Simulation summary

Q: What does vdW-DF2 give for neutral Pd_Fe in WFePd6 (P4/mmm, No. 123) (cell size N_atoms = 32)?
A: The average DOS within approximately ±0.4 eV of the Fermi level is 0.839 states/eV per atom, the DOS spin polarization near EF is -33.10 %, the total spin moment per cell is 12.03 Bohr magnetons and the maximum atom-resolved spin moment is 3.154 Bohr magnetons.

Q: What does PBEsol give for Y3CuAl3Si2 (10-10) (P-62m, No. 189) (5.9 Å thick)?
A: The electron work function is 3.16 eV.

Q: What does DD-r²SCANH give for BaAu2SnS4 (I222, No. 23)?
A: The calculated max. energy gap near EF is 2.111 eV and the calculated HOMO-LUMO energy gap ΔEHL is 2.111 eV.

Task: estimate the HSE06 result for Sc4GeS3 (100) (I4/mmm, No. 139) (13.1 Å thick) (remark: doubtful: it includes the strain energy of another functional's geometry).
Answer: specific surface energy 0.66 J/m²

Q: What does PBEsol+U give for AgCoF4 (010) (Cmmm, No. 65) (7.2 Å thick) (remark: not the ground state)?
A: The maximum atom-resolved spin moment is 3.163 Bohr magnetons.

Task: estimate the PET-MAD-S 1.6 (machine-learned potential) result for ZrPtSi (10-10) (P63mc, No. 186) (7.3 Å thick).
Answer: specific surface energy 2.18 J/m²

Task: estimate the TM result for the (100) surface of MgHgSe2 (Pna21) (11.1 Å film).
Answer: E_vac − E_CBM 4.30 eV

Task: estimate the HSE06 result for Ni substituting for Ag in B11 TiAg (P4/nmm) (12.5% Ni).
Answer: average DOS within approximately ±0.4 eV of the Fermi level 0.341 states/eV per atom

Q: What does r²SCAN+SOC give for In_Bi (next to 1 Bi, 6 Ca and 1 Zn) in Ca2Zn2Bi3 (P-1, No. 2) (substitution level 1/12) (remark: doubtful: it includes the strain energy of another functional's geometry)?
A: The substitution energy E_sub is 0.52 eV.

Task: estimate the PBEsol result for P_N in Mn6FeGaN2 (Fm-3m, No. 225) (substitution level 1/8) (remark: doubtful).
Answer: average DOS within approximately ±0.4 eV of the Fermi level 1.010 states/eV per atom, DOS spin polarization near EF 3.73 %, total spin moment per cell 9.389 Bohr magnetons and maximum atom-resolved spin moment 2.406 Bohr magnetons

Q: What does rVV10 give for neutral V_S (site 4 of 4) in Zr2NbMoS8 (Imm2, No. 44) (cell size N_atoms = 24)?
A: The average DOS within approximately ±0.4 eV of the Fermi level is 0.453 states/eV per atom.

Task: estimate the LDA result for a neutral Ta-on-Mo antisite in VMo2TaS8 (Imm2) (24-atom cell, from the pure elements) (remark: doubtful: it includes the strain energy of another functional's geometry).
Answer: formation energy -0.52 eV

Task: estimate the r²SCAN+rVV10 result for Ni_Zn in Y4Au3Zn (P4/mmm, No. 123) (substitution level 1/4).
Answer: average DOS within approximately ±0.4 eV of the Fermi level 0.581 states/eV per atom

Q: What does HSE06 give for AuIn2Sn2Sb (11-20) (R-3m, No. 166) (10.8 Å thick) (remark: doubtful: it includes the strain energy of another functional's geometry)?
A: The specific surface energy is 0.30 J/m².

Q: What does HSE06 give for Hf3Zr2C2N3 (I4mm, No. 107) (remark: doubtful: it includes the strain energy of another functional's geometry)?
A: The E_form is -1.56 eV per atom.

Task: estimate the r²SCAN+rVV10 result for Cr_Ti in β-Al2TiO5 (substitution level 1/6).
Answer: total spin moment per cell 2 Bohr magnetons and maximum atom-resolved spin moment 1.703 Bohr magnetons

Q: What does r²SCAN+rVV10 give for ScIrO4 (001) (P21/c, No. 14) (3.5 Å thick)?
A: The E_vac − E_CBM is 5.57 eV.

Q: What does SG4 give for ScAg2Zn (110) (Cmcm, No. 63) (10.2 Å thick)?
A: The average DOS within approximately ±0.2 eV of the Fermi level is 0.490 states/eV per atom.

Q: What does PBEsol give for Ni7GaP2 (100) (I4/mmm, No. 139) (3.6 Å thick)?
A: The specific surface energy is 1.99 J/m².

Q: What does HSE06 give for Hf_Ti (next to 6 Ge, 4 Si, 2 Ti and 2 W) in Ti3WGe4Si4 (P2, No. 3) (substitution level 1/6)?
A: The average DOS within approximately ±0.4 eV of the Fermi level is 0.287 states/eV per atom.

Task: estimate the PBEsol result for a (101)-oriented film of Sc2Sb (thickness ≈ 7 Å, Lu substituted for the outermost Sc).
Answer: average DOS within approximately ±0.2 eV of the Fermi level 1.655 states/eV per atom

Task: estimate the MACE-MPA-0+D3(BJ) (machine-learned potential) result for a neutral O interstitial in InGa5P3As3 (Pmm2) (24-atom cell, from the pure elements).
Answer: formation energy -1.46 eV

Task: estimate the PBEsol result for ErCuSi (P63/mmc).
Answer: a 4.093 Å and lattice parameter c 7.375 Å
Experiment gives ErCuSi (P63/mmc) a = 4.129, c = 7.299 Å (diffraction).

Q: What does PBEsol give for neutral V_Ag (site 2 of 2) in NaAg2SbBr6 (R3, No. 146) (cell size N_atoms = 30) (remark: doubtful: the moment doesn't fit the electron count, so bands are partly filled on this k-mesh)?
A: The total spin moment per cell is 0.774 Bohr magnetons and the maximum atom-resolved spin moment is 0.075 Bohr magnetons.